Crystal & Symmetry & Case & Method & Remark & Result & measured \\
\hline
Cs2 F5 Zn1 & P4/mmm & under biaxial strain of -1% in the (001) plane & r2SCAN & - & lowest optical phonon frequency at Γ (imaginary shown as negative) 57.05 cm-1 & - \\
Au1 Pt1 Sr4 & P4/mmm & - & PET-OMat-S (machine-learned potential) & - & cell volume per atom 36 Å³/atom & - \\
KNaZn2P2 & P4mm & - & PBEsol & without LO-TO splitting & top zone-centre optical mode 290 cm-1 & - \\
C4 Ca3 Ir1 & C2/m & - & r2SCAN & - & density ρ 4.638 g cm⁻³; mean NN distance 1.853 angstrom; lattice parameter a 15.42 angstrom; unit-cell parameter b 3.630 angstrom; unit-cell parameter c 4.756 angstrom; angle between the a and c axes of the conventional cell 104.2 deg & - \\
CrP & Cmcm & - & r2SCAN+rVV10 & - & cell volume per atom 12 Å³/atom & CrP (Pnma): volume = 12.47 Å³/atom (diffraction) \\
Cu1 Ga1 Zn2 & P6$_3$/mmc & - & r2SCAN & - & N(E) within ~0.2 eV of E$_F$ 0.268 states/eV per atom & - \\
ordered Sr$_2$SBr$_{0.5}$Cl$_{1.5}$ & Cm & - & PBEsol & - & directional harmonic mean hole mass ⟨1/m$_h$*⟩⁻¹ 1.166 mₑ; VRH shear modulus G 9.79 GPa; E$_{Hill}$ 24.01 GPa; isotropic Poisson ratio (VRH) 0.226; isotropic aggregate V$_P$ 2.887 km s⁻¹ & - \\
As1 B5 N2 P2 & Cm & - & r2SCAN & doubtful & directional harmonic mean hole mass ⟨1/m$_h$*⟩⁻¹ 0.332 mₑ & - \\